First-principles data

Crystal & Space group & System & experimental value & Method & Remark & Result \\
\hline
In1 Y1 Zn1 & Imma & - & - & revPBE & - & density of states N(E) averaged over approximately E$_{F}$ ± 0.2 eV 0.824 states/eV per atom \\
wurtzite gallium phosphide & - & +4.5% (11-20) biaxial strain, out-of-plane dimension fixed & - & GFN1-xTB (tight binding) & - & frequency of the lowest Γ-point optical mode (negative values denote imaginary frequencies) 75.84 cm-1 \\
Mo1 N2 Zr1 & P-3m1 & under biaxial strain of +1.5% in the (0001) plane & - & DFT (PBEsol) & - & strain component in the direction normal to (0001) -0.824 % \\
Ga1 N6 Sc4 Y1 & Cmmm & - & - & HSE03 & - & calculated min. direct gap 1.235 eV \\
Ge1 N8 Si4 Zr1 & I-4 & - & - & GFN1-xTB (tight binding) & - & frequency of the lowest Γ-point optical mode (negative values denote imaginary frequencies) 82.41 cm-1 \\
Ag2 Cl6 Re1 & R-3 & under biaxial strain of -1.6% in the (0001) plane & - & rev-vdW-DF2 & - & total magnetic moment per atom 0.33 μ_B/atom \\
MnZnTe2 & Cm & +0.75% biaxial strain in the (010) plane & - & MACE-MPA-0 (machine-learned potential) & - & E$_{strain}$ 0.745 meV atom⁻¹; direction-averaged in-plane stress σ$_{ip}$ (positive for tension) 0.508 GPa \\
LiI & P63mc & - & LiI (Fm-3m): highest zone-centre phonon = 144 cm⁻¹ (film, far-infrared transmission) & PET-MAD-S 1.6 (machine-learned potential) & without LO-TO splitting & highest phonon wavenumber at q = 0 (without LO–TO splitting) 310 cm-1 \\
Al2 As1 Ga2 P3 & Amm2 & - & - & DFT (PBE) & - & longest Al bond length in the first coordination shell 2.439 angstrom \\
Al1 Ga1 In1 P3 & P3m1 & - & - & DFT (PBEsol) & - & frequency of the lowest Γ-point optical mode (negative values denote imaginary frequencies) 57.28 cm-1 \\
γ-SnF2 & P41212 & - & - & DFT (PBE) & - & calculated min. direct gap 3.734 eV \\
O4 Se2 Ti3 & C2 & - & - & DFT (PBE) & - & ΔH$_{f}$ -2.28 eV per atom \\
Hf1 S2 Se2 Sn1 & P3m1 & under biaxial strain of -4.5% in the (0001) plane & - & PBE+D3(BJ) & - & mean atomic volume 22.1 A^3/atom \\
Hf1 Se5 Te3 W3 & Pm & - & - & PET-MAD-S 1.6 (machine-learned potential) & doubtful: it includes the strain energy of another functional's geometry & ΔH$_{f}$ -0.55 eV per atom \\
TiRh2CuAl8 & Cmmm & - & - & PW91 & - & calculated VBM–CBM gap 0.00 eV \\
Ge1 Hf1 O8 Si2 & Imm2 & +2% (001) biaxial strain, out-of-plane dimension fixed & - & GLLB-SC & - & hole effective mass (harmonic mean over directions) 1.918 m0 \\
Zr2CoAg & Amm2 & -1% biaxial strain in the (010) plane & - & DFT (LDA) & - & density of states N(E) averaged over approximately E$_{F}$ ± 0.2 eV 0.897 states/eV per atom; mean magnitude of the group velocity on the Fermi surface 2.210 10⁵ m/s \\
Mn3 N1 Zn1 & Pm-3m & - & - & DFT (PBE) & not the ground state; without LO-TO splitting & highest phonon wavenumber at q = 0 (without LO–TO splitting) 622 cm-1 \\
WVSn2S8 & C2/m & - & - & DFT (LDA) & doubtful: it includes the strain energy of another functional's geometry & ΔH$_{f}$ -0.61 eV per atom \\
copper(II) chloride & - & two-dimensional (2D) nanosheet, in-plane uniaxial ε = +1.5%, ⊥ shortest lattice translation & - & DFT (r2SCAN) & doubtful & total magnetic moment per atom 0.33 μ_B/atom \\
F3 Li1 Mn2 O2 & Cmcm & - & - & DFT (r2SCAN) & - & maximum site-projected spin moment 3.740 μB \\
Au3 Cs1 O2 & P-3m1 & under biaxial strain of -0.75% in the (10-10) plane & - & HSE06@PBE & - & calculated min. direct gap 2.904 eV \\
arsenopyrite (iron arsenic sulfide) & - & shear strain of +6.75% between the [100] and [010] directions & - & WC & doubtful & hole effective mass (harmonic mean over directions) 1.604 m0 \\
rock salt lanthanum monosulfide & - & - & bulk modulus = 89 GPa & PBE+D3(BJ) & - & bulk modulus K 88 GPa \\
NbRu & Cmmm & - & NbRu (P4/mmm): volume = 15.21 Å³/atom (diffraction) & DFT (PBEsol) & - & mean atomic volume 15.5 A^3/atom \\
Ge5 Si3 & Cm & - & - & AM05 & doubtful: the gap is so narrow that the bands may be crossed or inverted & calculated VBM–CBM gap 0.10 eV \\
Ge1 Hf2 O6 Pb1 & P4/mmm & - & - & DFT (PBEsol) & - & unit cell dimension a 4.091 angstrom; unit-cell edge length c 8.180 angstrom; theoretical density 8.888 g cm⁻³; mean nearest-neighbor separation 2.206 angstrom \\
Li2Mn3O6 & P-1 & - & - & PBE+U & - & calculated band gap on the k-point mesh, which may exceed the true gap (0 if below 0.1 eV) 1.26 eV \\
Cl1 Li1 N1 Nb1 & P-6m2 & under biaxial strain of +0.8% in the (0001) plane & - & PBE+D3(BJ) & - & mean atomic volume 12.9 A^3/atom \\
O4 Si1 Sn1 & P2 & under biaxial strain of +2% in the (001) plane & - & DFT (PBE) & - & E$_{strain}$ 1.376 meV atom⁻¹; direction-averaged in-plane stress σ$_{ip}$ (positive for tension) 0.941 GPa \\
h-BN & P63/mmc & -1.6% uniaxial strain along [1-100] & BN (hexagonal (h-BN), P63/mmc): smallest direct gap = 6.4 eV (film, 300 K, photocurrent spectroscopy) & HSEsol & doubtful: the cell may not be fully relaxed & calculated min. direct gap 4.853 eV \\
Al4 As1 P2 Sb1 & P-42m & - & - & DFT (LDA) & without LO-TO splitting & highest phonon wavenumber at q = 0 (without LO–TO splitting) 403 cm-1 \\